Computed values

With PBE, we obtain for a 2D form of ordered Bi2Se0.5Te2.5 (uniaxial Δa/a0 = +2% at fixed transverse dimensions, with a the shortest lattice vector) (remark: doubtful) a hole mass (harmonic mean over directions) of 0.731 m_e.
With rSCAN, we obtain for Zr3GeO8 [Pmmm] a hole mass (harmonic mean over directions) of 1.048 m_e.
Calculations on a 2D form of ordered Sn0.25Ge0.75Se with PBE+SOC (remark: doubtful) yield an ionization energy of 4.4 eV.
With SCAN, we obtain for ordered In0.25Ga0.75N [Pm] a hole mass (harmonic mean over directions) of 0.388 m_e.
With r2SCAN, we obtain for Pb2SnSeTe2 [Cm] (-0.75% equibiaxial strain in (100)) a volume of 32 Å³ per atom.
Calculations on BaSc2B2O7 [R32] with PBE yield a formation energy of -3.0 eV per atom.
With LDA, we obtain for Zn6SSe5 [Cm] an electron effective mass of 0.10 electron masses.
With HSE06@PBE, we obtain for Sr2AlTaS6 [C2/m] a computed band gap of 1.7 eV.
Calculations on In4Ga3AlN8 [Pm] (shear strain of +1.5% between the [001] and [010] directions) with PBE yield a mean distance to the nearest neighbour of 2.012 Å, a shortest distance from In to its first shell of neighbours of 2.110 Å and a longest distance from In to its first shell of neighbours of 2.239 Å.
Calculations on Sc3GaN4 [Fmmm] with PBEsol yield a computed band gap of 0.4 eV.
Calculations on Sn2AsF [Pmn21] (at 1 GPa) with rev-vdW-DF2 yield a lattice constant a of 3.977 Å, a lattice constant b of 9.778 Å, a lattice constant c of 5.047 Å, a density of 5.607 g/cm³, a mean distance to the nearest neighbour of 2.510 Å and a shortest distance from As to its first shell of neighbours of 2.667 Å.
Experiment gives SnO2 (P42/mnm) a volume of 11.92 Å³/atom (diffraction). With LDA, we obtain for SnO2 (stannic oxide) [P3221] a volume of 15 Å³ per atom.
Calculations on CaInCo2Al8 [Cmmm] with MACE-MPA-0 (machine-learned potential) (remark: without LO-TO splitting) yield a highest zone-center phonon of 445 cm⁻¹.
Calculations on ordered KCl0.75Br0.25 [R-3m] (+2% equibiaxial strain in (0001)) with PBE+D3 yield an electron effective mass of 0.44 electron masses.
Calculations on InGa2Al3P6 [Pm] (+1% biaxial strain in the (010) plane) with HSE06@PBE yield a computed band gap of 2.1 eV.
With PBE, we obtain for CoCuAl2 [P4/mmm] a volume of 12 Å³ per atom.